1. Fe3Ni [No. 194]: HSE06 (remark: not the ground state) calculated energy band gap 0.0 eV
2. NbTi5C6 [No. 164], +3% uniaxial strain along [0001], other dimensions held: GGA-PBEsol calculated energy band gap 0.0 eV
3. trigonal lithium niobate: optB88-vdW calculated energy band gap 3.6 eV [experiment: optical gap = 3.7 eV (single crystal)]
4. Al4SiGe3P4 [No. 8]: HSE06 calculated energy band gap 1.3 eV
5. PbSbTe3 [P21/m]: r²SCAN+rVV10 calculated energy band gap 0.0 eV
6. LaAuGa6 [No. 123], -2% biaxial strain in the (100) plane: HSE06 calculated energy band gap 0.0 eV
7. MgP2O6 [P-31m]: HSE12s calculated energy band gap 8.8 eV
8. ScPtCuZn [No. 119], on the lattice of ScPtPdZn: HSE06 calculated energy band gap 0.0 eV
9. Ta2CdCl6 [C2/m], on the lattice of V2CdCl6: HSE06+D3(BJ) calculated energy band gap 0.0 eV
10. PtPdSe4 [C2/m]: mTASK calculated energy band gap 0.0 eV
11. potassium nitrite [No. 8]: GGA-PBEsol calculated energy band gap 2.4 eV
12. CdCu2GeTeSe3 [No. 8], on the lattice of MgCu2GeTeSe3: PBEsol0 calculated energy band gap 1.4 eV
13. Ag6Ga [No. 12]: HSE06 calculated energy band gap 0.0 eV
14. In3AlSbAs3 [No. 8]: optPBE-vdW calculated energy band gap 0.0 eV
15. silver indium telluride [No. 122], at 2 GPa: LDA (remark: doubtful: the gap is so narrow that the bands may be crossed or inverted) calculated energy band gap 0.0 eV [experiment: AgInTe2 (I-42d) at ambient pressure: band gap = 1.03 eV]
16. rock-salt magnesium selenide, -1% uniaxial strain along [111]: EV93 calculated energy band gap 2.0 eV [experiment: unstrained MgSe (zincblende, F-43m): band gap = 4.0 eV]